DFT results

r²SCAN+rVV10 run on Cs2Se2Cl (space group C2/m, #12) finished: volume = 39.5 Å³ per atom
r²SCAN+rVV10 run on CsNaIrCl6 (space group P312, #149) finished: volume = 32.2 Å³ per atom
r2SCAN run on Y3NiSi3 (space group C2/m, #12) finished: volume = 19.7 Å³ per atom
r2SCAN run on ZrPt2Cu (space group P4/mmm, #123) finished: volume = 16.1 Å³ per atom
r2SCAN run on Au7Sb (space group C2/m, #12) finished: volume = 18.5 Å³ per atom
r2SCAN run on ScHfCoNi (space group F-43m) finished: volume = 15.8 Å³ per atom
r²SCAN+rVV10 run on C18H34MnN4O14 (space group P-1) finished: volume = 8.9 Å³ per atom
r2SCAN run on ZrF4 (space group I4_1/amd, #141) finished: volume = 12.1 Å³ per atom; vs measured: ZrF4 (P42/m): volume 12.04 Å³/atom (293 K, diffraction)